Calculated properties

rock-salt RbH, biaxially strained by -3% in the (001) plane; LDA; electron effective mass m* 0.43 mₑ
Ti₃V₃GeSi₂ in P-62m, No. 189; GGA-PBE; E_form -0.54 eV atom⁻¹
WCo₃Si₄ in R3, No. 146; GGA-PBEsol; V/N 11.8 Å³ per atom
Au₂CuIn₃Sn₆ in Cm, No. 8; GGA-PBE; D(E) averaged from about 0.4 eV below to about 0.4 eV above E_F 0.446 states/eV per atom
KInClBr in P4mm; GGA-PBEsol; electron effective mass m* 0.33 mₑ
rhombohedral WS₂, strained +1.2% in shear between [1-100] and [0001]; TPSS; calculated lowest direct band-gap energy E_dir 1.941 eV [experiment: unstrained WS2 (3R, R3m): smallest direct gap = 2.06 eV (77 K, A exciton transition energy, exciton binding not added)]
Ba₂LaRuO₆ in P-1, No. 2, under an applied pressure of 5 GPa; MACE-MPA-0 (machine-learned potential); enthalpy difference with respect to the R-3 structure -0.100 meV/atom
GeSb₂SeTe₃ in R3m, No. 160; r²SCAN (remark: doubtful: it includes the strain energy of another functional's geometry); E_form -0.13 eV atom⁻¹
Ti₂TaVSi₄ in Pmmm, No. 47, uniaxial strain ε = -1.5% along [010]; LDA+SOC; D(E) averaged from about 0.2 eV below to about 0.2 eV above E_F 0.574 states/eV per atom
Ba₃B₆Ge₂O₁₆ in P-1, No. 2, biaxially strained by +1% in the (001) plane; GGA-PBEsol; V/N 12.0 Å³ per atom [experiment: unstrained Ba3B6Ge2O16 (P-1): volume = 11.74 Å³/atom (293 K, diffraction)]
ScGaO₃ in P6₃/mmc, No. 194; RPBE; electron effective mass m* 0.38 mₑ
TaNb₇N₈ in Fmm2, No. 42, uniaxial strain ε = -1% along [001]; GGA-PBEsol; strain energy per atom 1.693 meV/atom; stress along the uniaxial loading direction (positive for tension) -5.154 GPa
SnPSe₃ in P2₁/c, No. 14, uniaxial strain ε = -3% along [100]; GGA-PBE; V/N 26.9 Å³ per atom [experiment: unstrained SnPSe3 (P21/c): volume = 25.23 Å³/atom (diffraction)]
Ga₃InO₆ in Cm, No. 8; GGA-PBEsol; crystallographic density D_x 6.087 g/cm^3; mean nearest-neighbour (NN) spacing 1.888 Å; lattice constant a 12.60 Å; unit-cell parameter b 3.141 Å; lattice parameter c 5.942 Å; interaxial angle β in the conventional cell 103.0 deg
Ga2AsSb in Pmc21, +1% uniaxial strain along [100]; GGA-PBE; maximum first-shell bond length around arsenic 2.541 Å; mean lateral strain ε_lat -0.219 %
W₂AgNi in Pmmm, No. 47; RPBE; calculated energy band gap 0.00 eV